Computed values

With GGA-PBE, we obtain for NbCrN (P4/nmm) (+1.2% biaxial strain in the (001) plane) a mean atomic volume of 11.4 Å3/atom. When unstrained NbCrN (P4/nmm) is measured, the volume is 11.36 Å³/atom (diffraction).
Calculations on Ge2Si (I4/mmm) with rev-vdW-DF2 yield a mean atomic volume of 18.6 Å3/atom.
With r²SCAN, we obtain for LiTiO2 (R3m, #160) a mean atomic volume of 9.3 Å3/atom.
Calculations on zirconium monosilicide (ZrSi) (Cmmm, #65) with optB88-vdW yield a mean atomic volume of 18.6 Å3/atom. As measured, ZrSi (Cmcm) has a volume of 17.49 Å³/atom (diffraction).